DFT results

| formula | space group | system | theory | remark | result | experimental value |
|---|---|---|---|---|---|---|
| MoO3-II | P21/m, No. 11 | -3% axial strain in the [100] direction | r2SCAN | - | calculated direct band gap 2.518 eV | MoO3 (orthorhombic alpha-MoO3, Pnma): smallest direct gap = 3.2 eV (nanostructure, diffuse reflectance spectroscopy) |
| Cd2Ge2Sb3P | C2, No. 5 | - | HSE06 | - | calculated direct band gap 0.355 eV; directional harmonic mean hole mass ⟨1/m_h*⟩⁻¹ 0.064 m_0 | - |
| C18H12N6NiS4 | P-1, No. 2 | at p = 1 GPa | HISS | - | calculated direct band gap 2.415 eV | - |
| Li2PdSe2 | Cmc21, No. 36 | - | HISS | - | calculated direct band gap 2.444 eV | - |
| CdI2-type NiO2 | - | -1.6% axial strain in the [1-100] direction | LDA | doubtful: it relaxed to a cell whose proportions differ from the given one's by over 8% | calculated direct band gap 0.946 eV | - |
| Al5PSb4 | R3m | +1% biaxial strain in the (0001) plane | r2SCAN | - | calculated direct band gap 0.610 eV | - |
| Cs2KRbMg2Cd2Sb4 | Fmm2, No. 42 | -1.2% axial strain in the [100] direction | HSE06 | - | calculated direct band gap 0.891 eV; directional harmonic mean hole mass ⟨1/m_h*⟩⁻¹ 0.394 m_0; ΔE vs. the undeformed cell 0.740 meV per atom; uniaxial stress (tension positive) -0.560 GPa | - |
| KLi2LaBr6 | R3, No. 146 | - | TPSS | - | calculated direct band gap 4.284 eV | - |
| Ca3Sc2O6 | I4/mmm | on the lattice of Ca3Ga2O6 | DD-PBE0 | - | calculated direct band gap 5.108 eV | - |
| Ga2Se3S2 | Cm | - | RS-DDH | - | calculated direct band gap 2.763 eV | - |
| PtN2 | Pa-3 | +1.6% biaxial strain in the (001) plane | TASK | - | calculated direct band gap 1.659 eV | - |
| C4H12Ag2N4O8Pt | P21/c | at 0.5 GPa | HSE06+D3 | - | calculated direct band gap 2.936 eV | - |